[DFT-HSE06] CaFO [C2/m, No. 12]: calculated band gap = 5.67 eV
[mBEEF] Cd2SnSiP4 [I-4], +2.4% biaxial strain in the (110) plane: energy relative to the unstrained cell = 11.07 meV/atom, mean in-plane stress, positive in tension = 3.178 GPa
[PBEsol+SOC] Li3S4Ta [P-43m, No. 215]: hole mass (harmonic mean over directions) = 2.055 m_e
[WC] Au2MgZn [P4/mmm, No. 123] (remark: doubtful): mean Fermi velocity = 13.05 10⁵ m/s
[BLYP] S3Se2Sn6Te [Cm, No. 8] (remark: doubtful: it relaxed to a cell whose proportions differ from the given one's by over 8%): energy of formation = -0.38 eV/atom
[DFT-PBEsol] C5Nb2Si2Ti [P3m1, No. 156], using the ZrNb2Si2C5 cell parameters: lowest optical phonon at the zone centre (negative if imaginary) = 56.81 cm⁻¹
[DFT-r2SCAN] AsN6PZn4 [Cm, No. 8]: density = 5.702 g/cm³, mean distance to the nearest neighbour = 1.795 Å, lattice constant a = 5.511 Å, lattice constant b = 9.457 Å, lattice constant c = 5.046 Å, β of the conventional cell = 90.32 °
[DFT-HSE06] AlBP2 [R3m, No. 160]: calculated smallest direct gap = 2.408 eV
[DFT-PBEsol] half-Heusler GeIrTa: static permittivity = 25.8
[OFR2] NbS4Sc [P2/c, No. 13]: calculated smallest direct gap = 0.677 eV
[DFT-PBEsol] Al2B2P3Sb [R3m, No. 160]: volume = 16.6 Å³/atom
[DFT-r2SCAN] CuNa2O2Rb [I4/mmm, No. 139]: calculated smallest direct gap = 2.570 eV
[DFT-PBEsol] TaRhNi4 [F-43m]: density of states within about 0.2 eV of the Fermi level = 1.122 states/eV per atom, shear modulus (Hill average) = 124.7 GPa, Young's modulus (Hill average) = 323.0 GPa, elastic constant C11 = 423.9 GPa, elastic constant C12 = 182.6 GPa, elastic constant C44 = 127.4 GPa
[DFT-PBEsol] LaAgInGa2 [Imm2]: bulk modulus = 77 GPa
[DFT-PBEsol] WMo5Pt2 [P-4m2]: energy of formation = -0.11 eV/atom
[DFT-PBEsol] cubic calcium metagermanate perovskite: lowest optical phonon at the zone centre (negative if imaginary) = 110.2 cm⁻¹
[PBEsol+DMFT] MoRu [Pm-3m, No. 221]: largest lasting moment of a d shell in the paramagnet = 0.333 μB, largest instantaneous moment of a d shell = 1.814 μB, mass enhancement of the quasiparticles = 1.331
[WC] Ca2SSe [R-3m, No. 166], +0.75% equibiaxial strain in (0001): calculated band gap = 2.00 eV
[PET-MAD-S 1.6 (machine-learned potential)] C2GaMo4Zn [P-6m2, No. 187]: energy of formation = -0.07 eV/atom
[DFT-PBEsol] CN2TaZr2 [I4mm, No. 107]: resistivity times mean free path, ρλ (in the basal plane) = 7.281 10⁻¹⁶ Ω m², resistivity times mean free path, ρλ (along c) = 20.61 10⁻¹⁶ Ω m², Poisson's ratio (Hill average) = 0.248, longitudinal speed of sound in a polycrystal = 7.266 km/s, transverse speed of sound in a polycrystal = 4.207 km/s, elastic Debye temperature = 614.3 K
[DFT-r2SCAN] Ca2O3Sr [P-3m1, No. 164], under 2 GPa pressure: lattice constant a = 3.463 Å, lattice constant c = 8.507 Å, density = 4.056 g/cm³, mean distance to the nearest neighbour = 2.435 Å, shortest distance from O to its first shell of neighbours = 2.418 Å, longest distance from O to its first shell of neighbours = 2.519 Å
[MACE-MPA-0 (machine-learned potential)] Li2InAlSeS3 [P1]: shear modulus (Hill average) = 20.07 GPa, Young's modulus (Hill average) = 51.42 GPa, highest zone-centre vibration of the computed cell = 403.9 cm⁻¹, energy of mixing from Li2InAlSe4 and Li2InAlS4 in the I-4 structure = 5.130 meV/atom, Poisson's ratio (Hill average) = 0.281, longitudinal speed of sound in a polycrystal = 4.651 km/s
[SCAN+rVV10] HgMgO2 [R-3m, No. 166], under uniaxial strain of +1% in the [1-100] direction: energy relative to the unstrained cell = 0.441 meV/atom, uniaxial stress, positive in tension = 1.381 GPa
[HSE06+BSE] NaZnCl3 [R-3]: binding energy of the lowest direct exciton = 1.189 eV, energy of the lowest bright exciton = 4.742 eV, refractive index at 589 nm with excitons = 1.894
[DFT-PBEsol] AgPdTi4Zr6 [I4/mmm, No. 139]: lowest optical phonon at the zone centre (negative if imaginary) = 55.36 cm⁻¹
[DFT-PBEsol] BaCd4N4Sr [C2/m, No. 12] (remark: doubtful: it relaxed to a cell whose proportions differ from the given one's by over 8%): bulk modulus = 96 GPa
[HISS] BaI6Sn2 [R-3m, No. 166]: calculated band gap = 2.53 eV
[HISS] B4Ni3Rh3Sc2 [Cmmm, No. 65]: bulk modulus = 239 GPa
[DD-r²SCANH] chalcopyrite zinc silicon arsenide: calculated band gap = 1.77 eV; vs experiment: band gap 1.7 eV (chalcopyrite, 300 K, direct)
[DFT-PBEsol] La3OSn [Pm-3m, No. 221], +1.6% biaxial strain in (001), no Poisson relaxation: lowest optical phonon at the zone centre (negative if imaginary) = 89.79 cm⁻¹
[DFT-HSE06] CuHf3Ni2 [P4/mmm, No. 123]: lowest optical phonon at the zone centre (negative if imaginary) = 36.08 cm⁻¹
[DFT-r2SCAN] silver tetracyanoborate [P-43m, No. 215]: lattice constant a = 5.743 Å, density = 1.952 g/cm³, mean distance to the nearest neighbour = 1.303 Å, shortest distance from C to its first shell of neighbours = 1.150 Å, longest distance from C to its first shell of neighbours = 1.150 Å; vs experiment: a = 5.732 Å (single crystal, single-crystal X-ray diffraction), density 1.964 g/cm³ (cubic, X-ray density)